DFT results

[PET-OMat-S (machine-learned potential)] Ga6InAs3Sb4 [R3m, No. 160]: frequency of the lowest Γ-point optical mode (negative values denote imaginary frequencies) = 25.09 cm^-1
[PET-OMAD-S (machine-learned potential)] Li2CuS2 [I-4, No. 82]: formation enthalpy = -0.79 eV atom⁻¹
[PET-OMAD-S (machine-learned potential)] LiCuS [F-43m, No. 216], pressure: 8 GPa: cell volume per atom = 12.5 A^3/atom
[DFT-PBE] IrAg3N [Pm-3m, No. 221]: DOS near EF (about ±0.2 eV) = 0.807 states/eV per atom, spin polarisation in the vicinity of the Fermi level = -46.45 %
[DFT-r2SCAN] rock-salt SnS [Fm-3m, No. 225], constrained to the PbS lattice: computed bandgap = 0.00 eV; vs expt.: unstrained SnS (Pnma): band gap = 1.09 eV (300 K, indirect)
[WC] YHg [Fm-3m, No. 225]: DOS near EF (about ±0.2 eV) = 1.275 states/eV per atom, mean magnitude of the group velocity on the Fermi surface = 3.893 10⁵ m/s, energy relative to the CsCl-type phase = 270.2 meV/atom
[DFT-PBEsol] Ge3SiO8 [C2/m, No. 12]: computed direct gap Eg,dir = 2.113 eV
[DFT-r2SCAN] Ba2AuSbS4 [Pmmm, No. 47]: D_calc = 5.182 g/cm^3, average nearest-neighbor distance = 2.754 Å, lattice constant a = 4.235 Å, unit-cell edge length b = 5.402 Å, unit-cell parameter c = 10.11 Å, ⟨dNN⟩ (S site, 6-fold coordination) = 3.090 Å
[DFT (LDA)] SnSiO4 [Cmmm, No. 65], (010)-plane biaxial strain: -1.5%: computed bandgap = 2.45 eV
[MACE-MPA-0 (machine-learned potential)] HgZn2S3 [P6_3mc, No. 186]: B0 = 60 GPa
[DFT-r2SCAN] Na3SbS4 [I-43m]: lattice constant a = 7.170 Å, D_calc = 2.873 g/cm^3, average nearest-neighbor distance = 2.570 Å; vs expt.: a = 7.191 Å (powder XRD)
[PET-OMat-S (machine-learned potential)] EuB6 [Pm-3m, No. 221] (remark: without LO-TO splitting): maximum zone-center phonon frequency (no LO-TO splitting) = 1245 cm^-1; vs expt.: highest zone-centre phonon = 1264 cm⁻¹ (single crystal, 300 K, Raman scattering)
[PET-OMat-S (machine-learned potential)] CeNiPdAl3 [P6_3/mmc, No. 194]: G_Hill = 64.16 GPa, E_VRH = 160.4 GPa, C11 = 174.8 GPa, C12 = 55.44 GPa, C13 = 75.33 GPa, C33 = 208.0 GPa
[DFT-PBEsol] YAgOSe [R3m, No. 160], constrained to the YAgOTe lattice (remark: doubtful): DOS near EF (about ±0.2 eV) = 0.020 states/eV per atom
[WC] hcp Ir [P63/mmc]: DOS near EF (about ±0.2 eV) = 1.230 states/eV per atom
[DFT-r2SCAN] rock-salt SnP [Fm-3m, No. 225]: cell volume per atom = 21.4 A^3/atom
[EAM (force field)] PtCo5Pd2 [P3m1, No. 156]: cell volume per atom = 12.7 A^3/atom
[PET-OMat-S (machine-learned potential)] FeCo2Pd [P4mm]: cell volume per atom = 12.3 A^3/atom
[DFT-PBE] TaNbN2 [Ama2, No. 40]: formation enthalpy = -1.17 eV atom⁻¹
[DFT (LDA)] 2H-Au, (11-20) in-plane biaxial strain of +1.6%, no out-of-plane cell relaxation: computed bandgap = 0.00 eV; vs expt.: unstrained Au (Fm-3m): band gap = 0 eV (a metal, no gap)
[DFT-r2SCAN] Al3PAs2 [I-4m2, No. 119]: cell volume per atom = 22.1 A^3/atom
[PW91] Pb2SSe [R-3m, No. 166], (0001)-plane biaxial strain: +1.5%: computed bandgap = 0.35 eV; vs expt.: unstrained PbS0.5Se0.5 (alloy, Fm-3m): band gap = 0.33 eV (300 K)
[DFT-r2SCAN] NiCo2S4 [Fd-3m] (remark: doubtful: it includes the strain energy of another functional's geometry): formation enthalpy = -0.56 eV atom⁻¹
[vdW-DF-cx] SnTiS3Se [P3m1], at 6 GPa: DOS near EF (about ±0.2 eV) = 0.441 states/eV per atom
[r2SCAN+D3(BJ)] InAlSb2 [P-4m2, No. 115] (remark: doubtful: it includes the strain energy of another functional's geometry): energy difference ΔE with respect to the F-43m phase = -6.29 meV/atom
[r2SCAN+rVV10] wolframite-type NiWO4, +3% strain applied along the [100] axis (remark: not the ground state): largest on-site spin moment = 1.653 μ_B; vs expt.: unstrained NiWO4 (P2/c): ordered moment = 2.25 μB (single crystal, for Ni, single-crystal neutron diffraction)
[DFT (LDA)] Zn3S2Se [I-4m2, No. 119], (001)-plane biaxial strain: -1.5%: cell volume per atom = 19.5 A^3/atom
[SevenNet-l3i5 (machine-learned potential)] CuZnSi2O6 [R3] (remark: without LO-TO splitting): maximum zone-center phonon frequency (no LO-TO splitting) = 719 cm^-1
[PET-OMat-S (machine-learned potential)] LuPt5 [P6/mmm]: cell volume per atom = 18.2 A^3/atom
[LAK] In2Ga2AsP3 [R3m, No. 160] (remark: doubtful: it includes the strain energy of another functional's geometry): formation enthalpy = -0.46 eV atom⁻¹
[DFT-PBE] NbZrCrN3 [I4mm]: lattice constant a = 3.142 Å, unit-cell parameter c = 13.20 Å, D_calc = 7.091 g/cm^3, average nearest-neighbor distance = 2.090 Å, shortest Zr nearest-neighbour distance = 2.117 Å, d_max from Zr to its first coordination shell = 2.326 Å
[PET-MAD-S 1.6 (machine-learned potential)] SrAg2Si2 [I4/mmm, No. 139], (001)-plane biaxial strain: +1%: energy relative to the unstrained structure = 1.387 meV/atom, average in-plane stress (tensile positive) = 1.086 GPa